Calculated properties

DFT (PBEsol) predicts that CaO6V2 in C2/m (-4.5% biaxial strain parallel to (001)) has a static relative permittivity of 9.8. Experimentally, unstrained CaO6V2 (C2/m) has a static permittivity of 10.2 (powder, microwave dielectric measurement).
DFT-LDA gives Hf2O in P-3m1 a density of states within about 0.2 eV of the Fermi energy of 0.258 states/eV per atom and a Fermi velocity averaged over the Fermi surface of 6.005 10⁵ m/s.
MACE-MPA-0 (machine-learned potential) predicts that CaZnMo2O8 in I-4 has a mean atomic volume of 12.6 Å³ per atom.
PET-OMat-S (machine-learned potential) predicts that GaAl3N2As2 in P3m1 has a minimum optical phonon frequency ω_min at the Γ point (imaginary modes negative) of 60.17 cm^-1.
r2SCAN meta-GGA predicts that L10 MnRh has a mean atomic volume of 13.8 Å³ per atom. Measurements on MnRh (P4/mmm) find a volume of 13.75 Å³/atom (diffraction).
DFT (PBEsol) predicts that HfK2SnTe4 in P2/m has a θD from elastic constants of 187.5 K.
DFT-LDA predicts that Li2SnMg2Te4 in C2/m (remark: doubtful: it includes the strain energy of another functional's geometry) has a formation energy of -0.64 eV/atom.
r2SCAN+D3(BJ)-ATM predicts that K3LuNb2O8 in P-3m1 has a formation energy of -2.85 eV/atom.
mBEEF predicts that InSc2Zr in P4/mmm has a density of states within about 0.2 eV of the Fermi energy of 0.862 states/eV per atom and a Fermi velocity averaged over the Fermi surface of 3.139 10⁵ m/s.
PBEsol+DMFT gives VZn3 in Fmmm a calculated electronic band gap of 0.00 eV.
DFT-LDA gives C2GePb5 in P3m1 a density of states within about 0.2 eV of the Fermi energy of 0.299 states/eV per atom.
DD-r2SCANH predicts that BiBr6InK2 in R3 has a calculated electronic band gap of 3.40 eV.
TM gives Ga5N4P in R3m a density of states within about 0.2 eV of the Fermi energy of 0.057 states/eV per atom.
MACE-MPA-0 (machine-learned potential) predicts that MgS2Se2Zn3 in R3m has a mean atomic volume of 22.8 Å³ per atom.
DFT (PBEsol) gives ZrSn3S6Se2 in C2/m a calculated direct band gap of 0.275 eV.
DFT (PBEsol) gives AsBeCu in R-3m an electron band mass of 0.37 m_e.
HSE06 hybrid DFT predicts that CdGeNa2S4 in I-4 has a minimum optical phonon frequency ω_min at the Γ point (imaginary modes negative) of 72.95 cm^-1.
DFT (PBEsol) predicts that MgAlInS4 in P222 has a directionally averaged hole effective mass (harmonic mean) of 1.217 m_e, a GH of 18.90 GPa, a Young's modulus E in the Hill approximation of 49.28 GPa, a frequency of the highest optical mode at Γ in the computed cell of 456.7 cm^-1, a ΔE_mix vs. P-42m MgIn2S4 and P-42m MgAl2S4 of -4.671 meV atom⁻¹ and an isotropic Poisson ratio (VRH) of 0.303.
DFT (PBEsol) gives AgCu5 in Pmmm (remark: without LO-TO splitting) a maximum zone-center phonon frequency (no LO-TO splitting) of 247 cm^-1.
r2SCAN meta-GGA predicts that ordered Ba0.5Sr0.5Te in P4/mmm (+2% axial strain along [001] at fixed cross-section) has a calculated electronic band gap of 2.08 eV.
r2SCAN+rVV10 gives LiSr2AsO in P4/mmm a formation energy of -1.90 eV/atom.
r2SCAN meta-GGA predicts that O6Sr2TiZr in C2/m (+1.6% (001) biaxial strain, out-of-plane dimension fixed) has a minimum optical phonon frequency ω_min at the Γ point (imaginary modes negative) of 39.33 cm^-1, an average ε∞ of 4.857 and a n_avg (long-wavelength limit, mean over directions) of 2.204.
PBEsol+DMFT gives LaNiPt in Imma a long-time d-shell moment in the paramagnet (maximum over sites) of 0.075 μB, a max. instantaneous d moment of 1.031 μB and a mass enhancement factor of 1.261.
HISS+SOC gives CLaN2O2Y in P3m1 a mean atomic volume of 15.1 Å³ per atom.
MACE-MPA-0 (machine-learned potential) gives InScO2 in R-3m (remark: without LO-TO splitting) a maximum zone-center phonon frequency (no LO-TO splitting) of 488 cm^-1.
HSE06 hybrid DFT gives ordered Ba0.5Ca0.5N2 in C2 (-1% biaxial strain parallel to (001)) (remark: doubtful: the k-mesh, or the interpolation on it, may be too coarse; without LO-TO splitting) a maximum zone-center phonon frequency (no LO-TO splitting) of 1677 cm^-1.
HSE06 hybrid DFT predicts that Mo6GeSi2 in P-62m has a formation energy of -0.14 eV/atom.
OFR2 gives BaAgSn in P-6m2 a mean atomic volume of 30.1 Å³ per atom.
DFT (PBEsol) gives Lu2O3 in P-3m1 (P = 8 GPa) (remark: without LO-TO splitting) a maximum zone-center phonon frequency (no LO-TO splitting) of 562 cm^-1. Measurements on Lu2O3 (Ia-3) at ambient pressure find a highest zone-centre phonon of 612 cm⁻¹ (Raman).
r2SCAN+rVV10 predicts that Bi4S7Sn in P-3m1 has a calculated electronic band gap of 0.79 eV.
TASK predicts that ReS4W in P-6m2 has a density of states within about 0.2 eV of the Fermi energy of 0.553 states/eV per atom.
rVV10 gives 1T-NbSe2 (+1.8% shear, axes [11-20] and [0001]) (remark: without LO-TO splitting) a maximum zone-center phonon frequency (no LO-TO splitting) of 289 cm^-1.